DFT results

| compound | space group | case | method | remark | result | measured |
|---|---|---|---|---|---|---|
| KYS2 | R-3m | -1.5% biaxial strain in the (0001) plane | PBE | - | mean atomic volume 25.6 Å³ per atom | unstrained KYS2 (R-3m): volume 25.54 Å³/atom (293 K, diffraction) |
| TaWReP3 | Cm | - | r²SCAN | - | mean atomic volume 14.7 Å³ per atom | - |
| potarite (PdHg) | P4/mmm | +4.5% biaxial strain in the (001) plane | PET-OMat-S (machine-learned potential) | - | lowest Γ-point phonon frequency excluding acoustic modes (imaginary reported as negative) 121.7 cm⁻¹ | - |
| PbHfO2S | Pmm2 | 16 GPa | PBEsol | - | longest O bond length in the first coordination shell 2.006 Å; volume strain εV -9.801 % | - |
| Zn4PTe2Br | Pmm2 | - | PBE | - | conduction-band effective mass 0.12 mₑ | - |
| CsRb2MnF6 | P-1 | - | r²SCAN | - | maximum atom-resolved spin moment 3.750 Bohr magnetons | - |
| tetragonal HfO2 | - | (001) biaxial strain, ε∥ = +1.5%, ε⊥ = 0 | PBE | - | lowest Γ-point phonon frequency excluding acoustic modes (imaginary reported as negative) -63.89 cm⁻¹; one-third of the trace of the high-frequency dielectric tensor 5.034 | unstrained HfO2 (phase not stated): electronic permittivity 4 (from refractive index squared) |
| ordered InSe0.25S0.75 | P3m1 | - | PBE+D3(BJ) | - | conduction-band effective mass 0.12 mₑ | - |
| TiW2NbS8 | P3m1 | - | r2SCAN+rVV10 | - | density of states within about 0.4 eV of the Fermi energy 0.271 states/eV per atom | - |
| A15 V3Pb | - | - | PET-OMAD-S (machine-learned potential) | - | lowest Γ-point phonon frequency excluding acoustic modes (imaginary reported as negative) 54.34 cm⁻¹ | - |
| ZnO | - | sheet | PBEsol | - | nearest-neighbor distance averaged over all atoms 2.045 Å; thickness d from the bottommost to the topmost atom 2.279 Å; lattice constant a 2.891 Å; Zn-site bond length averaged over the 3 nearest neighbours 2.045 Å | - |
| GeBi2Te4 | - | sheet, -0.5% biaxial strain in its plane | PBE | - | strain energy per atom 0.427 meV per atom; avg. in-plane σ2D (tension > 0) -0.519 N/m | - |
| W3GaN | Pm-3m | -3.6% uniaxial strain along [001] | PBEsol | - | density of states within about 0.2 eV of the Fermi energy 0.444 states/eV per atom; strain energy per atom 31.93 meV per atom; applied uniaxial stress (σ > 0 for tension) -21.65 GPa | - |
| InGa3Al2N6 | Cm | - | PET-OMAD-S+D3(BJ) (machine-learned potential) | - | mean atomic volume 11.5 Å³ per atom | - |
| Ba2CuCrF8 | Fmmm | (100)-plane biaxial strain: -1.5% | PET-OMat-S (machine-learned potential) | - | strain energy per atom 2.342 meV per atom; average in-plane stress (σxx + σyy)/2 (tensile > 0) -1.450 GPa | - |
| YScO3 | P3m1 | - | PBE+D3(BJ) | - | calculated density 4.913 g/cm^3; nearest-neighbor distance averaged over all atoms 2.163 Å; lattice constant a 3.525 Å; unit-cell parameter c 5.711 Å; Y-site bond length averaged over the 4 nearest neighbours 2.244 Å | YScO3 (perovskite, Pnma): density 4.931 g/cm³ (from unit-cell volume) |
| Ti2MnSn | Fm-3m | - | WC | doubtful | density of states within about 0.2 eV of the Fermi energy 1.342 states/eV per atom; average Fermi velocity 1.611 10⁵ m/s | - |
| InGaAlN3 | Cm | - | PBE | without LO-TO splitting | highest Γ-point phonon frequency 714 cm⁻¹ | - |
| TiCrSe2 | P-3m1 | in the TiMoSe2 lattice | PBE | - | net magnetization 0.72 μB per atom | - |
| rock-salt GaN | Fm-3m | - | PBE | - | theoretical Eg 0.70 eV | GaN (P63mc): band gap 3.3 eV (0 K, direct) |
| Ti2SnO6 | C222 | - | PBEsol | doubtful | hole conductivity effective mass (directional harmonic mean) 2.692 mₑ | - |
| TiMoGeSi3 | C2 | - | RPBE | - | density of states within about 0.2 eV of the Fermi energy 0.428 states/eV per atom | - |
| BaInBi | P63/mmc | - | PBEsol+D3(BJ) | doubtful: it includes the strain energy of another functional's geometry | formation energy per atom -0.53 eV per atom | - |
| SrPbZrTiO6 | I-4 | - | HSE06 | - | theoretical Eg 3.78 eV | - |
| ordered In1.5Ga0.5O3 | R3 | (0001)-plane biaxial strain: +1% | HSE06@PBE | - | theoretical Eg 2.79 eV | - |
| CaFe2PbO6 | P4/mmm | - | PET-OMat-S (machine-learned potential) | - | mean atomic volume 11.7 Å³ per atom | - |
| NaMnAs | P4/nmm | (110)-plane biaxial strain: +1.2% | PBEsol | doubtful: the gap is so narrow that the bands may be inverted | conduction-band effective mass 1.87 mₑ | - |
| Be3MgO4 | I-42m | (100)-plane biaxial strain: -0.5% | PBE0 | - | theoretical Eg 8.49 eV | - |
| ordered Hf0.375Ti0.625Si | Pm | (001)-plane biaxial strain: +1% | PET-MAD-S 1.6 (machine-learned potential) | - | strain energy per atom 2.890 meV per atom; average in-plane stress (σxx + σyy)/2 (tensile > 0) 2.920 GPa | - |
| ScBN2 | P4/mmm | - | PBE | - | lowest Γ-point phonon frequency excluding acoustic modes (imaginary reported as negative) -739.8 cm⁻¹ | - |
| HfTi3Si4 | Pmmm | +2% uniaxial strain along [010], other dimensions held | PBEsol | - | density of states within about 0.2 eV of the Fermi energy 0.578 states/eV per atom; strain energy per atom 2.557 meV per atom; applied uniaxial stress (σ > 0 for tension) 2.790 GPa | - |
| Li2GeO3 | Cmc2_1 | - | PBEsol | - | mean atomic volume 10.6 Å³ per atom | volume 10.66 Å³/atom (diffraction) |